Calculated properties

Li4NCl in R-3m, +3% biaxial strain in the (10-10) plane, other dimensions held by optB88-vdW => E_strained − E_unstrained 6.638 meV/atom, mean in-plane stress (negative in compression) 2.642 GPa
Ca₂Ir₄ZnSi₃ in P4̄m2, tetragonal by r2SCAN => elastic stiffness constant C33 232.6 GPa, elastic stiffness constant C44 50.66 GPa, Poisson's ratio (Hill) 0.339, polycrystalline longitudinal sound velocity 4.947 km s⁻¹, shear sound speed (polycrystalline) 2.442 km s⁻¹, θD from elastic constants 318.2 K
InGa₃Al₂N₆ in R3, rhombohedral, (112̄0) in-plane biaxial strain of -2% by r2SCAN => effective mass of electrons 0.22 m_0
NaYAg2Cl6 in R3, at 6 GPa by evGW0@PBEsol => computed min. direct gap 5.168 eV
KLi₂AcBi₂ in P3̄m1, trigonal by SevenNet-0 (machine-learned potential) => elastic stiffness constant C44 10.35 GPa, Poisson's ratio (Hill) 0.285, polycrystalline longitudinal sound velocity 2.527 km s⁻¹, shear sound speed (polycrystalline) 1.386 km s⁻¹, θD from elastic constants 144.5 K
TiAgB in P3̄m1, trigonal by GAM => volume 13.4 A^3/atom
InCoS₂ in R3̄m, rhombohedral by r2SCAN => computed band-gap energy 0.00 eV
C5H12Cl2N2Pd in P212121, at 4.5 GPa by r²SCAN+rVV10 => unit cell dimension a 6.757 angstrom, cell length b 9.238 angstrom, mass density 2.567 g/cm3, avg. NN distance rNN 1.221 angstrom, minimum first-shell distance around Cl 2.157 angstrom, longest Cl–neighbour distance in the first coordination sphere 2.740 angstrom [observed: C5H12Cl2N2Pd (P212121): a = 7.213, b = 10.595, c = 11.664 Å (150 K, diffraction, on the paper's own axes)]